Simulation summary

Compound  Symmetry  Theory  Ce(III) luminescence Stokes shift (est.) [eV]  est. emission FWHM per band (Ce³⁺ doublet, 300 K) [meV]
BaBeSiO$_4$  Cm  an estimate of Ce³⁺'s light (r2SCAN+U ΔSCF and a learned potential's force constants)  0.32  223
Y$_4$Ga$_2$O$_9$  P2$_1$/c  an estimate of Ce³⁺'s light (PBEsol ΔSCF and a learned potential's force constants)  0.73  358
Sr$_6$ZrO$_8$  Fm$\bar{3}$m  an estimate of Ce³⁺'s light (r2SCAN+U ΔSCF and a learned potential's force constants)  0.28  216
scheelite-type BaWO4  I41/a  an estimate of Ce³⁺'s light (r2SCAN+U ΔSCF and a learned potential's force constants)  0.24  202